DFT results

Task: estimate the GLLB-SC result for lithium niobite (LiNbO2).
Answer: computed lowest direct band-gap energy E_dir 2.413 eV

Q: What does HSE06@PBE give for HfMoO5 in #6?
A: The computed lowest direct band-gap energy E_dir is 2.729 eV.

Task: estimate the PW91 result for ordered MgS0.75Te0.25 in #6 (uniaxial [010] strain of +0.75%).
Answer: computed lowest direct band-gap energy E_dir 2.240 eV

Q: What does DFT (PBE) give for monoclinic AlGaO3 (under biaxial strain of +2.4% in the (010) plane, other dimensions fixed)?
A: The computed lowest direct band-gap energy E_dir is 2.705 eV.
In the lab, AlGaO3 (alloy, R-3c) shows a band gap of 6.45 eV (film, XPS energy-loss onset).

Task: estimate the PBE0 result for ordered W0.5Mo0.5SSe in #156.
Answer: computed lowest direct band-gap energy E_dir 2.583 eV
Measurements on W0.5Mo0.5SSe (alloy, P63/mmc) find an optical gap of 1.74 eV (nanostructure, UV-Vis absorbance).

Q: What does LAK give for a 2D sheet of CdCl2 (under an in-plane biaxial strain of +0.8%)?
A: The computed lowest direct band-gap energy E_dir is 4.721 eV.

Q: What does PBE0 give for cubic SrTiO3 in Pm-3m (at 2 GPa)?
A: The computed lowest direct band-gap energy E_dir is 4.378 eV.
Measurements on SrTiO3 (cubic perovskite, Pm-3m) at ambient pressure find a smallest direct gap of 3.75 eV (Γ-Γ).

Task: estimate the PBE0 result for hexagonal La2O3 in P-3m1.
Answer: computed lowest direct band-gap energy E_dir 6.240 eV
As measured, La2O3 (C-form, Ia-3) has an optical gap of 5.6 eV (film, onset of strong absorption, UV absorption edge).

Q: What does RPBE give for a 2D sheet of Sc2Se2Te (lattice fixed to that of Ga2Se2Te)?
A: The computed lowest direct band-gap energy E_dir is 1.254 eV.

Q: What does PBE0@PBE give for Cl6Cs4Zn in #229 (at 3 gigapascals)?
A: The computed lowest direct band-gap energy E_dir is 6.231 eV.

Task: estimate the DFT (LDA) result for 2H-WSe2 in P63/mmc (-2.4% biaxial strain in the (0001) plane).
Answer: computed lowest direct band-gap energy E_dir 1.645 eV
When unstrained WSe2 (2H, P63/mmc) is measured, the smallest direct gap is 1.71 eV (77 K, A exciton transition energy, exciton binding not added).

Task: estimate the HSE03 result for O7SeZr4 in #25.
Answer: computed lowest direct band-gap energy E_dir 1.836 eV

Task: estimate the r²SCAN+rVV10 result for ScInGa2O6 in R3 (+3% shear strain between [1-100] and [11-20]).
Answer: computed lowest direct band-gap energy E_dir 3.593 eV

Task: estimate the HSE06@PBE result for Cs2PdF6 in Fm-3m (-2% uniaxial strain along [111]).
Answer: computed lowest direct band-gap energy E_dir 4.582 eV

Task: estimate the DFT (LDA) result for WSTe in R3m.
Answer: computed lowest direct band-gap energy E_dir 1.638 eV

Q: What does r²SCAN+rVV10 give for P4Sr3 in #43?
A: The computed lowest direct band-gap energy E_dir is 1.246 eV.

Q: What does DFT (LDA) give for HfO4Si in #119?
A: The computed lowest direct band-gap energy E_dir is 4.012 eV.

Task: estimate the HSE06@PBE result for orthorhombic tridymite (O2Si) in #20.
Answer: computed lowest direct band-gap energy E_dir 7.359 eV
In the lab, O2Si (P42/mnm) shows an optical gap of 8.75 eV (single crystal, 290 K, optical absorption threshold).

Task: estimate the hybrid DFT (HSE06) result for CdI2-type Se2Sn (+6.75% [11-20]/[1-100] shear strain).
Answer: computed lowest direct band-gap energy E_dir 1.552 eV
Measurements on unstrained Se2Sn (CdI2 type (C6), P-3m1) find a smallest direct gap of 1.62 eV (direct transition, optical absorption).

Task: estimate the HSE06@PBE result for a sheet of Al2SeS (-2% biaxial strain in its plane).
Answer: computed lowest direct band-gap energy E_dir 3.515 eV

Q: What does DFT (r2SCAN) give for cubic diamond (C)?
A: The computed lowest direct band-gap energy E_dir is 5.893 eV.
Experimentally, it has a smallest direct gap of 7.4 eV (diamond, 298 K).

Q: What does B3LYP give for GaO3Sc in #148 (uniaxial [11-20] strain of +1.5%)?
A: The computed lowest direct band-gap energy E_dir is 6.529 eV.

Q: What does HSEsol give for ordered Cd0.5Hg0.5S in #115?
A: The computed lowest direct band-gap energy E_dir is 1.149 eV.

Q: What does DFT (LDA) give for ordered MoS1.5Se0.5 in #156?
A: The computed lowest direct band-gap energy E_dir is 1.344 eV.

Q: What does WC+SOC give for B1 PbTe (uniaxial [001] strain of +1%)?
A: The computed lowest direct band-gap energy E_dir is 0.229 eV.
In experiments on unstrained PbTe (rocksalt, Fm-3m), the smallest direct gap is 0.32 eV (300 K, direct).

Task: estimate the HSE06@PBE result for MgTe3Zn2 in #156 ((11-20) biaxial strain, ε = +1.6%).
Answer: computed lowest direct band-gap energy E_dir 1.938 eV

Task: estimate the DFT (PBEsol) result for Sc2CS in R3m.
Answer: computed lowest direct band-gap energy E_dir 0.710 eV

Task: estimate the HSEsol result for ordered Mg0.5Cd0.5O in #156 (lattice fixed to that of MgZnO2).
Answer: computed lowest direct band-gap energy E_dir 2.335 eV

Q: What does DFT (r2SCAN) give for zinc blende AlP (under biaxial strain of +3% in the (111) plane, other dimensions fixed)?
A: The computed lowest direct band-gap energy E_dir is 3.068 eV.
In the lab, unstrained AlP (zincblende, F-43m) shows a smallest direct gap of 3.62 eV (298 K).

Task: estimate the HSEsol result for ZB AsIn.
Answer: computed lowest direct band-gap energy E_dir 0.365 eV
When it is measured, the band gap is 0.36 eV.

Task: estimate the LDA (VWN) result for ordered Ge0.25Si0.75O2 in #71.
Answer: computed lowest direct band-gap energy E_dir 3.614 eV

Task: estimate the DFT (LDA) result for ordered Si0.5Sn0.5 in #186 (remark: doubtful: the gap is so narrow that the bands may be crossed or inverted).
Answer: computed lowest direct band-gap energy E_dir 0.052 eV